hexagonal CuFe (space group P-6m2, #187)
functional: EAM (force field)
volume: 11.9 Å³/atom

orthorhombic AgFeO2 (silver ferrite) (space group Cmcm, #63), under uniaxial strain of +3% in the [100] direction, other dimensions fixed
functional: HSE03
net moment: 0.00 μB/atom

SnHfO3 (space group R-3), +1.5% biaxial strain in the (0001) plane
functional: r2SCAN+rVV10
hole mass (harmonic mean over directions): 0.567 m_e
energy relative to the unstrained cell: 4.865 meV/atom
mean in-plane stress, positive in tension: 3.180 GPa

kesterite Cu2MgS4Sn
functional: DFT (PBEsol)
lattice constant a: 5.430 Å
lattice constant c: 11.02 Å
density: 4.072 g/cm³
mean distance to the nearest neighbour: 2.325 Å
shortest distance from Sn to its first shell of neighbours: 2.442 Å
longest distance from Sn to its first shell of neighbours: 2.442 Å

Co2GaSn (space group P4/mmm), at 3 GPa
functional: DFT (PBE)
remark: doubtful: the average over energy may be far from the value at the Fermi level itself, and can even change the other way
density of states within about 0.2 eV of the Fermi level: 0.431 states/eV per atom
spin polarisation near the Fermi level: 21.50 %

rutile GeO2 (space group P42/mnm), at 12 GPa
functional: PET-MAD-S 1.6 (machine-learned potential)
lowest optical phonon at the zone centre (negative if imaginary): 149.4 cm⁻¹

tetragonal Co2FeNi2Pt3 (space group P4mm, #99)
functional: r2SCAN meta-GGA
density of states within about 0.2 eV of the Fermi level: 0.874 states/eV per atom
spin polarisation near the Fermi level: -63.77 %
largest spin moment on one atom: 2.991 μB

LaTaO4 (space group P2/c), -1% uniaxial strain along [001]
functional: PET-OMat-S (machine-learned potential)
lowest optical phonon at the zone centre (negative if imaginary): 95.75 cm⁻¹

KTiPCl (space group R3m), -3% uniaxial strain along [0001]
functional: PET-OMat-S (machine-learned potential)
volume: 23.1 Å³/atom

orthorhombic Al3As2P (space group Cmc2_1, #36)
functional: MACE-MPA-0 (machine-learned potential)
lowest optical phonon at the zone centre (negative if imaginary): 88.80 cm⁻¹

monoclinic HfO4V (space group P2_1, #4), ISPIN = 1
functional: HSE06 hybrid DFT
remark: doubtful: it includes the strain energy of another functional's geometry
energy relative to the ferromagnetic start: 930.9 meV per V atom

orthorhombic PbZrO3 (PZO) (space group Pnma, #62)
functional: DFT (PBEsol)
volume: 13.9 Å³/atom
lab value: PbZrO3 (Pbam): volume 14.27 Å³/atom (100 K, diffraction)

rhombohedral InSbSeTe2 (space group R3m, #160)
functional: r2SCAN+rVV10
remark: doubtful: it includes the strain energy of another functional's geometry
energy of formation: -0.32 eV/atom

rhombohedral Cd2HgMg2Te5 (space group R3m, #160)
functional: DFT (PBEsol)
energy of formation: -0.50 eV/atom

t-hafnia, biaxially strained by +3% in the (001) plane
functional: DFT-LDA
calculated smallest direct gap: 4.090 eV
lab value: unstrained HfO2 (monoclinic, P21/c): smallest direct gap 5.61 eV (powder, 300 K, diffuse reflectance)

trigonal AgCu6In5 (space group P3m1, #156), pressure: 8 GPa
functional: r2SCAN+D3(BJ)
density of states within about 0.4 eV of the Fermi level: 0.319 states/eV per atom

rhombohedral AuC2MnO6 (space group R-3, #148), pressure: 20 GPa
functional: DFT-LDA
change in volume: -16.46 %

hexagonal ordered Pd2Si0.25Ge0.75 (space group P-6m2, #187), with the lattice vectors of Ni8SiGe3
functional: LAK
density of states within about 0.4 eV of the Fermi level: 0.302 states/eV per atom

trigonal TiS2 (titanium(IV) sulfide) (space group P-3m1, #164)
functional: r2SCAN+rVV10
calculated smallest direct gap: 0.639 eV

rhombohedral GaO4TlZn (space group R3m, #160), uniaxially strained by -2% along [11-20]
functional: DFT (PBE)
mean electron mass: 0.11 m_e

monoclinic HfS2Se2Ti (space group P2/m, #10)
functional: PBE+D3(BJ)
energy of formation: -1.36 eV/atom

wurtzite gallium(III) nitride (space group P6_3mc, #186), pressure: 9 GPa
functional: PBE0@PBE
calculated band gap: 3.97 eV
lab value: GaN (wurtzite, P63mc) at ambient pressure: band gap 3.4 eV (optical)

Mg4CI4 (space group I4/mmm)
functional: DFT (PBEsol)
volume: 23.8 Å³/atom

tetragonal ordered Hf0.2Zr0.8O2 (space group I4/m, #87), biaxially strained by -0.75% in the (001) plane
functional: DFT-LDA
mean electron mass: 0.74 m_e